Computed values

TaRu₃ (R3̄m) was studied in GGA-PBE, where its volume equals 15 Å³/atom.
ThPt₂Ge₂ (P4/nmm) (+1% (001) biaxial strain) was studied in PET-OMat-S (machine-learned potential), where its volume equals 19 Å³/atom.
Within GGA-PBEsol, Sn₂Si₄C₃Ge₃ (Cm) is found to have a volume of 17 Å³/atom.
Within SevenNet-l3i5 (machine-learned potential), Ta₃W₃C₂N (P3) is found to have a volume of 13 Å³/atom.
Rb₂GeSe₃ (C2/m) (uniaxial [001] strain of -0.8%) was studied in GGA-PBEsol, where its volume equals 34 Å³/atom. As measured, unstrained Rb2GeSe3 (C2/m) has a volume of 33.99 Å³/atom (diffraction).
Within EAM (force field), WMo (Cmmm) (-2% (010) biaxial strain) is found to have a volume of 15 Å³/atom.
Within PET-OMAD-S (machine-learned potential), baddeleyite (zirconia) is found to have a volume of 12 Å³/atom. Experimentally, it has a volume of 11.73 Å³/atom (298 K, diffraction).
Cu₂InAlO₄ (C2/m) was studied in GGA-PBEsol, where its volume equals 12 Å³/atom.
Within MACE-MPA-0 (machine-learned potential), RuNbN₂ (R3̄m) is found to have a volume of 10 Å³/atom.
Li₂TaNbO₆ (R3̄) was studied in GGA-PBEsol, where its volume equals 11 Å³/atom.
Within GGA-PBEsol, Ti₄V₃MoN₄ (Pmm2) (-3% (010) biaxial strain) is found to have a volume of 11 Å³/atom.
Within GGA-PBE, NaCu₃F₇ (C2/c) (remark: doubtful) is found to have a volume of 13 Å³/atom. As measured, NaCu3F7 (C2/c) has a volume of 12.06 Å³/atom (diffraction).
Within MEAM (force field), MnFe₂Co₄Ni₅ (Pmmm) (uniaxial [001] strain of +3.6%) is found to have a volume of 11 Å³/atom.
Within GGA-PBEsol, InGa₂AlSb₄ (Cm) is found to have a volume of 30 Å³/atom.
HgNCl (P21/c) (at 4 GPa) was studied in PET-OMAD-S (machine-learned potential), where its volume equals 21 Å³/atom.
Within PET-OMAD-S (machine-learned potential), Ga₃BAs₄ (R3m) is found to have a volume of 20 Å³/atom.